Experiment gives Al2O3 (C2/m) a volume of 9.37 Å³/atom (diffraction). With GGA-PBEsol, we obtain for θ-aluminum oxide a volume of 9 Å³/atom.
With r²SCAN, we obtain for tetragonal ordered PbZr0.5Ti0.5O3 (P4/mmm) a calculated smallest direct gap of 2.002 eV.
Calculations on tetragonal nickel indium arsenide Ni6InAs (P4/mmm) with MACE-MPA-0 (machine-learned potential) yield a bulk modulus of 174 GPa.
Calculations on CuCo2AlO4 (C2/m) (-1% biaxial strain in the (001) plane) with PET-OMat-S (machine-learned potential) yield a volume of 10 Å³/atom.
With LDA, we obtain for hexagonal Be-Sc compound Be5Sc (P6/mmm) ((0001) plane strained biaxially by -1%) a volume of 10 Å³/atom.
With GGA-PBEsol, we obtain for Si3As3N (P63/m) (+1.5% biaxial strain in the (0001) plane) an energy relative to the unstrained cell of 3.212 meV/atom and a mean in-plane stress, positive in tension of 1.733 GPa.
Calculations on wurtzite cadmium selenide (P63mc) with r²SCAN (remark: without LO-TO splitting) yield a highest zone-center phonon of 185 cm-1.
With GGA-PBEsol, we obtain for orthorhombic ordered Ba0.5Ca0.5TiO3 (Imm2) (remark: doubtful) a hole mass (harmonic mean over directions) of 1.375 m_e.
With r²SCAN, we obtain for orthorhombic scandium indium nitride Sc2InN3 (Immm) (uniaxial [100] strain of -3.6%) a calculated smallest direct gap of 1.996 eV.
Calculations on trigonal HfPtS2Se2 (P3m1) (uniaxial [1-100] strain of -1%) with PBE0@PBE (remark: doubtful: the step to a band edge, which was taken from another method's bands, may not hold here) yield a calculated band gap of 1.8 eV.
Calculations on rhombohedral ordered Ge0.2Si0.8C (R3m) (at the lattice parameters of SnSi4C5) with GGA-PBE yield a hole mass (harmonic mean over directions) of 0.552 m_e.
Calculations on a two-dimensional (2D) nanosheet of zirconium tin sulfide ZrSnS4 (in-plane uniaxial ε = +2.4%, ⊥ shortest lattice translation, other dimensions kept constant) with rev-vdW-DF2 yield an energy relative to the unstrained cell of 3.904 meV/atom and a uniaxial stress, positive in tension of 1.287 N/m.